{"formula": "AgCd2AlSe4", "sg": "I-42m, #121", "xc": "r²SCAN+rVV10", "formation enthalpy [eV atom⁻¹]": -0.72}
{"formula": "(0001) Pt3Cu2 surface", "sg": "P3m1, #156", "xc": "DFT (r2SCAN)", "E_surf [J m-2]": 1.05}
{"formula": "Y4O5Se", "sg": "P-3m1, #164", "xc": "the study of doping limits (r²SCAN, against HSE06's band edges)", "p-type Fermi-level pinning energy above the valence-band maximum [eV]": -0.34, "n-type doping limit below the conduction band minimum [eV]": -0.48}
{"formula": "In2GaAlP4", "sg": "P2221", "xc": "r²SCAN+rVV10", "net magnetic moment μ [μB/atom]": 0.00}
{"formula": "Hf3WMo(PO4)6", "sg": "R3, #146", "xc": "r²SCAN+U", "net magnetic moment μ [μB/atom]": 0.00}
{"formula": "Sc4In2O", "sg": "I4/mmm, #139", "xc": "DFT (r2SCAN)", "formation enthalpy [eV atom⁻¹]": -1.26}
{"formula": "LiMg14InSeS15", "sg": "P4mm, #99", "xc": "hybrid DFT (HSE06)", "theoretical energy gap [eV]": 2.73}
{"formula": "CdZn7As8O28", "sg": "P1, #1", "xc": "DFT-PBEsol", "shear modulus of elasticity [GPa]": 32, "Young modulus [GPa]": 88}
{"formula": "(101) Sn2Nb2O7 surface", "sg": "I-42d, #122", "xc": "DFT (r2SCAN)", "E_surf [J m-2]": 0.34}
{"formula": "La2RuRhGe2", "sg": "P-4m2", "xc": "DFT (r2SCAN)", "formation enthalpy [eV atom⁻¹]": -0.86}
{"formula": "K2Li6HfTe6", "sg": "R-3, #148", "xc": "r²SCAN+rVV10", "formation enthalpy [eV atom⁻¹]": -1.13}
{"formula": "U3Zr4P8", "sg": "R-3m, #166", "xc": "DFT (r2SCAN)", "cell volume per atom [Å^3/atom]": 21.3}
{"formula": "InP", "xc": "hybrid DFT (HSE06)", "theoretical energy gap [eV]": 1.42, "lab value": "band gap = 1.29 eV (298 K)"}
{"formula": "ZrTiIn2", "sg": "I4/mmm, #139", "xc": "DFT (r2SCAN)", "weighted surface energy of the Wulff shape [J m-2]": 1.24, "equilibrium crystal shape (ECS) flatness": 1, "equilibrium crystal shape (ECS) elongation": 1.22, "sphericity of the Wulff shape": 0.91, "ΔEf (5 nm particle) [eV atom⁻¹]": -0.135}
{"formula": "(10-12) cinnabar HgTe surface", "xc": "r²SCAN+rVV10", "E_surf [J m-2]": 0.32}
{"formula": "Ag11V12O36", "sg": "C2", "xc": "r²SCAN+U", "remark": "the magnetic order is undecided", "maximum on-site magnetic moment [μB]": 0.35, "magnetization [T]": 0.01, "absolute DOS spin polarization at EF [%]": 64, "FM stabilisation energy against the most favourable competing order [meV per magnetic atom]": -1}
{"formula": "MnFe4Co2Al", "sg": "Pmma", "xc": "DFT (r2SCAN)", "bulk modulus B0 [GPa]": 158}
{"formula": "Ge3Te2O12", "sg": "R-3, #148", "xc": "hybrid DFT (HSE06)", "theoretical energy gap [eV]": 1.77}
{"formula": "K4Cu3NiS5", "sg": "Pm, #6", "xc": "DFT (r2SCAN)", "remark": "the magnetic order is undecided", "net magnetic moment μ [μB/atom]": 0.08}
{"formula": "CdInSbTe", "sg": "R3m", "xc": "HSE06+D3", "cell volume per atom [Å^3/atom]": 33.5}
{"formula": "TaO2F", "sg": "P6/mmm", "xc": "DFT (r2SCAN)", "theoretical energy gap [eV]": 3.51, "lab value": "TaO2F (perovskite-type with empty A site, Pm-3m): band gap = 4.1 eV (powder, diffuse reflectance)"}
{"formula": "(10-17) Sc2GeTe surface", "sg": "R-3m, #166", "xc": "DFT (r2SCAN)", "E_surf [J m-2]": 0.79}
{"formula": "In8W7Se14S8", "sg": "R3, #146", "xc": "hybrid DFT (HSE06)", "theoretical smallest direct gap [eV]": 1.03, "theoretical SOC-corrected band gap [eV]": 0.91}
{"formula": "MgAl4B2O10", "sg": "P21/c, #14", "xc": "DFT (r2SCAN)", "cell volume per atom [Å^3/atom]": 8.3}